DFT results

Calculations on trigonal Al6P2As3Sb (space group P3m1, trigonal) with DFT-LDA yield an electronic DOS in a window of about ±0.4 eV centered on the Fermi energy of 0.311 states/eV per atom.
Calculations on SrCrSiO5 (space group C2/c) with PBE+U yield a formation enthalpy of -2.88 eV atom⁻¹.
With DFT (PBE), we obtain for β-quartz GeO2 an energy difference ΔE with respect to the C2221 phase of 42.60 meV/atom.
With DFT (PBEsol), we obtain for monoclinic intermetallic Ag3AuCu2Sn2 (space group Pm, monoclinic) ((010)-plane biaxial strain: -1.5%) a cell parameter a of 5.757 Å, a unit-cell edge length b of 4.627 Å, a lattice parameter c of 5.781 Å, a density of 10.95 g/cc, a mean NN distance of 2.764 Å and a shortest Ag nearest-neighbour distance of 2.698 Å.
Measurements on unstrained BN (hexagonal, AA' stacking, P63/mmc) find a highest zone-centre phonon of 1367 cm⁻¹ (infrared spectroscopy). Calculations on orthorhombic BN (space group Fmm2, orthorhombic) ((010)-plane biaxial strain: -3.6%) with rev-vdW-DF2 (remark: without LO-TO splitting) yield a highest phonon wavenumber at q = 0 (without LO–TO splitting) of 1552 cm⁻¹.
Calculations on double perovskite Ba2ScNbO6 with DFT (PBE) yield a lowest optical phonon frequency at Γ (imaginary shown as negative) of 102.8 cm⁻¹.
Calculations on DyRuSi (space group Pnma) with DFT (PBE) yield a volume per atom of 17.9 Å³ per atom.
With HSE06@PBE, we obtain for trigonal ordered Ga0.5Al0.5N (space group P3m1, trigonal) (+2% axial strain in the [0001] direction) a calculated lowest direct bandgap of 3.889 eV.
With rVV10, we obtain for rhombohedral Zr3Si4C3Ge4 (space group R3m, rhombohedral) a volume per atom of 17.7 Å³ per atom.
Calculations on orthorhombic GeTi2VO8 (space group Cmm2, orthorhombic) (keeping the HfTi2VO8 lattice) with DFT (PBE) yield a largest on-site spin moment of 0.900 μ_B.
As measured, RbF (Fm-3m) has a formation enthalpy of -557.7 kJ/mol, or -2.89 eV/atom (B1, 298.15 K). Calculations on rock-salt RbF with SevenNet-0 (machine-learned potential) yield a formation enthalpy of -2.65 eV atom⁻¹.
With DFT (PBEsol), we obtain for orthorhombic NbWTi2O8 (niobium tungsten titanium oxide) (space group Immm, orthorhombic) (+1.5% axial strain in the [100] direction) a volume per atom of 10.9 Å³ per atom.